Computed values

Ti2Pt3 intermetallic (Cmcm, #63) by DFT (r2SCAN) -> longest Pt–neighbour distance in the first coordination sphere 3.075 Å
Al3P2Sb (Immm) by hybrid DFT (HSE06) -> density of states within about 0.2 eV of the Fermi energy 0.183 states/eV per atom
AgAuBi8 intermetallic (C222, #21) by MACE-MPA-0 (machine-learned potential) -> bulk modulus B 50 GPa
Ta3Ni4 intermetallic (I4/mmm, #139), -2% [100] uniaxial strain by DFT (r2SCAN) -> density of states within about 0.2 eV of the Fermi energy 0.469 states/eV per atom, ΔE vs. the undeformed cell 2.763 meV per atom, applied uniaxial stress (σ > 0 for tension) -3.111 GPa
cesium monoxide (R-3m, #166) by vdW-DF-cx (remark: doubtful: it includes the strain energy of another functional's geometry) -> heat of formation -1.4 eV atom⁻¹ [experiment: Cs2O (hexagonal, R-3m): formation enthalpy = -346 kJ/mol (298 K)]
MnFe3Co2Ni2 (Amm2), at 15 GPa by PBEsol+DMFT -> largest persistent d-electron local moment in the paramagnet 1.372 μ_B, maximum short-time (τ = 0) d-shell moment 2.298 μ_B, effective mass enhancement 2.521
FeCo8 intermetallic (I4/mmm, #139) by DFT (r2SCAN) -> a-axis length 7.466 Å, unit-cell edge length c 3.524 Å, mass density 8.915 g/cm^3, mean nearest-neighbour (NN) spacing 2.453 Å
AgCu2Sn5 intermetallic (Cm, #8) by r²SCAN+SOC (remark: doubtful: it includes the strain energy of another functional's geometry) -> heat of formation 0.2 eV atom⁻¹
TiMn2Ga intermetallic (P4/mmm, #123) by MACE-MPA-0 (machine-learned potential) -> bulk modulus B 120 GPa
copper(I) ferrite (P63/mmc, #194), ↑↓↑↓ spin order by WC -> magnetic moment 0.0 μ_B/atom [experiment: CuFeO2 (delafossite, rhombohedral, R-3m): saturation moment per atom = 1.25 μB (powder, in a saturating field, 8 K, pulsed-field magnetization)]
TaMo3S7Te (P3m1) by DFT (LDA) -> density of states within about 0.4 eV of the Fermi energy 0.231 states/eV per atom
barium scandium iridium oxide BaScIrO6 (P312, #149) by DFT (r2SCAN) -> heat of formation -2.1 eV atom⁻¹